Calculated properties

crystal; space group; system; experiment; functional; remark; result
Sr2HfTe4; Pbam; neutral Te vacancy (5-fold site), 28-atom cell; -; DFT (r2SCAN); doubtful: the moment doesn't fit the electron count, so bands are partly filled on this k-mesh; "net spin magnetisation per cell 1.335 Bohr magnetons; largest single-site spin moment (m_max) 0.236 Bohr magnetons"
RuCo2Ni3Al6; P2/m; In incorporated on the Al sublattice (site 2 of 3), with 8.33% indium; -; DFT (r2SCAN); doubtful; net spin magnetisation per cell 2.254 Bohr magnetons
zinc telluride; F-43m; -; band gap = 2.26 eV; hybrid DFT (HSE06); -; "theoretical widest DOS gap near the Fermi level E_F 2.240 eV; theoretical E_gap (HOMO-LUMO) 2.240 eV"
(100) PdGaAl surface; I4mm; 6.7 Å thick; -; SevenNet-l3i5 (machine-learned potential); -; surface energy 1.02 J m⁻²
ordered Ga0.8Al0.2Sb; F222; Se incorporated on the Sb sublattice (site 3 of 3), substituted fraction x = 1/15; -; DFT (r2SCAN); doubtful; substitution energy -0.67 eV
(100) CaRhSb2 surface; P4/nmm; 8.6 Å thick; -; hybrid DFT (HSE06); doubtful: it includes the strain energy of another functional's geometry; surface energy 0.57 J m⁻²
Sc9Al3O2; P-3m1; Sn incorporated on the Al sublattice (site 1 of 2), substituted fraction x = 1/6; -; PET-OMAD-S (machine-learned potential); -; substitution energy -0.68 eV
Ca2RuCoSn4; Pm; -; -; BEEF-vdW; -; D(E) averaged from about 0.4 eV below to about 0.4 eV above E_F 0.580 states/eV per atom
(001) SrSnS2 surface; P21/m; 11.8 Å thick; -; optB86b-vdW; -; EA 2.34 eV
VW3CN3; P3m1; neutral W vacancy (site 1 of 3), periodic cell with 32 atoms; -; r2SCAN+SOC; -; D(E) averaged from about 0.4 eV below to about 0.4 eV above E_F 0.368 states/eV per atom
ScHfIrRh; F-43m; neutral antisite Ir on the Hf sublattice, 32-atom cell, chemical potentials of the pure elements; -; hybrid DFT (HSE06); doubtful: it includes the strain energy of another functional's geometry; ΔE_f 1.80 eV
Al16P10SiAs5; P1; middle pair; -; PET-OMat-S+D3(BJ) (machine-learned potential); -; pair interaction energy (negative = attractive) 0.259 eV
(001) SrCuInS3 surface; P21/m; 8.1 Å thick; -; HISS; -; EA 3.93 eV
Hf2ZrS4Se2; P-3m1; neutral Se vacancy, periodic cell with 36 atoms; -; OFR2; doubtful: the moment doesn't fit the electron count, so bands are partly filled on this k-mesh; "net spin magnetisation per cell 1.785 Bohr magnetons; largest single-site spin moment (m_max) 0.250 Bohr magnetons"
CsUAuSe3; Cmcm; -; -; DFT-LDA; -; "D(E) averaged from about 0.4 eV below to about 0.4 eV above E_F 1.101 states/eV per atom; spin polarisation of the electronic states near the Fermi level 98.43 %; largest single-site spin moment (m_max) 1.902 Bohr magnetons"
In6P5As; Pm; Te incorporated on the P sublattice (site 2 of 5), substituted fraction x = 1/10; -; PET-OMat-S (machine-learned potential); -; substitution energy 0.09 eV
(100) TiTaW4 surface; Cmmm; 4.5 Å thick; -; hybrid DFT (HSE06); doubtful: it includes the strain energy of another functional's geometry; surface energy 3.29 J m⁻²
cubic antiperovskite Sr3SnO; -; -; -; r2SCAN+SOC; -; theoretical E_gap (HOMO-LUMO) 0.000 eV
In2SbBi; I-42d; -; -; rSCAN; -; theoretical bandgap 0.00 eV
La2YO3; P-3m1; neutral La vacancy, 24-atom cell; -; DFT (PBEsol); -; D(E) averaged from about 0.4 eV below to about 0.4 eV above E_F 0.366 states/eV per atom
NbCo2; Fd-3m; Na substituting for Nb, 1 in 8; -; DFT (r2SCAN); doubtful: the cells may be in different spin or electronic states, so their differences needn't come from the stated change; substitution energy 0.19 eV
L12 PtNi3; Pm-3m; Sb incorporated on the Pt sublattice, substituted fraction x = 1/8; -; PBEsol+DMFT; -; "max. long-lived d moment (PM state) 0.304 Bohr magnetons; largest instantaneous d-shell magnetic moment 1.052 Bohr magnetons"
La2HfRh4Ge3; P-4m2; neutral Ge vacancy (4-fold site), 30-atom cell, chemical potentials of the pure elements; -; r2SCAN+SOC; doubtful: it includes the strain energy of another functional's geometry; ΔE_f 3.02 eV
(110) PtNiZn3 surface; C2/c; 8.2 Å thick; -; DFT (r2SCAN); -; surface energy 1.49 J m⁻²
BaSeS; Cmcm; neutral Ba vacancy, 30-atom cell, chemical potentials of the pure elements; -; MACE-MPA-0+D3(BJ) (machine-learned potential); -; ΔE_f 5.38 eV
Ta4Mo3Ir; Pmmm; neutral Ta vacancy (next to 8 Mo), 32-atom cell, chemical potentials of the pure elements; -; r2SCAN+SOC; -; ΔE_f 5.32 eV
(100) NbPd4 surface; I4/m; 15.6 Å thick; -; vdW-DF3-opt2; -; theoretical bandgap 0.00 eV
ordered Ba2Mg0.5Zn0.5Bi2; I222; -; -; DFT (PBEsol); -; electron band mass 0.38 mₑ
MgCd2SSe2; Immm; -; -; DFT (PBEsol); -; "G_VRH 37.31 GPa; polycrystalline Young's modulus (Hill) 95.76 GPa; ν_VRH 0.283; longitudinal wave speed c_L in a polycrystal 4.604 km/s; transverse acoustic velocity v_T in polycrystalline form 2.532 km/s; Debye temperature Θ_D from the average sound velocity 305.1 K"
Pd5SnGe; P4/mmm; Cd substituting for Sn, 1 in 4; -; DFT (r2SCAN); -; D(E) averaged from about 0.4 eV below to about 0.4 eV above E_F 0.236 states/eV per atom
Al3Ga3P5As; P1; -; -; hybrid DFT (HSE06); -; "transverse acoustic velocity v_T in polycrystalline form 3.896 km/s; Debye temperature Θ_D from the average sound velocity 467.7 K"
YbGa2Al2; I4/mmm; neutral antisite Al on the Yb sublattice, 25-atom cell, chemical potentials of the pure elements; -; SevenNet-0 (machine-learned potential); -; ΔE_f 2.52 eV